Simulation summary

Calculations on cobalt metal (Co) in Fm-3m with GGA-PBEsol yield an elastic stiffness constant C12 of 196.6 GPa, an elastic stiffness constant C44 of 167.1 GPa, a max. atomic spin moment ms of 1.669 μB, a ν (Hill average) of 0.292, a longitudinal sound velocity vl (polycrystalline) of 6.536 km/s and a vt (polycrystal) of 3.542 km/s. Experiment gives it a C12 of 160 GPa (298 K), a C44 of 92 GPa (298 K) and a Poisson's ratio of 0.337 (β (fcc), 298 K). Experiment gives Co (cubic close-packed (fcc), nanocrystalline, Fm-3m) an ordered moment of 1.8 μB (film, 21.6 nm, for Co, 300 K, SQUID magnetometry). Experiment gives Co (hcp, P63/mmc) a longitudinal speed of sound of 5.798 km/s (polycrystal) and a transverse speed of sound of 3037 m/s (polycrystal).
Calculations on Ni in Fm-3m with r2SCAN meta-GGA yield an elastic stiffness constant C12 of 173.6 GPa, an elastic stiffness constant C44 of 142.4 GPa, a max. atomic spin moment ms of 0.737 μB, a ν (Hill average) of 0.292, a longitudinal sound velocity vl (polycrystalline) of 6.230 km/s and a vt (polycrystal) of 3.377 km/s. In experiments on it, the C12 is 150 GPa (fcc, single crystal), the C44 is 125 GPa (fcc), the ordered moment is 0.6 μB (for Ni, reduced to saturation at 0 K), the Poisson's ratio is 0.3 (fcc), the longitudinal speed of sound is 5.63 km/s (293 K, isotropic solid) and the transverse speed of sound is 2960 m/s (from measured elastic properties).
With GGA-PBE, we obtain for bcc elemental iron in Im-3m an elastic stiffness constant C12 of 143.9 GPa, an elastic stiffness constant C44 of 97.10 GPa, a max. atomic spin moment ms of 2.188 μB, a ν (Hill average) of 0.309, a longitudinal sound velocity vl (polycrystalline) of 5.994 km/s and a vt (polycrystal) of 3.153 km/s. In experiments on it, the C12 is 141 GPa (α, bcc, single crystal, 298 K), the C44 is 116 GPa (α, 298 K), the ordered moment is 2.18 μB (for Fe, net of 3d and 4s parts, neutron diffraction), the Poisson's ratio is 0.28 (α, bcc), the longitudinal speed of sound is 5.95 km/s (polycrystal, 295 K) and the transverse speed of sound is 3.236 km/s (bcc, polycrystal).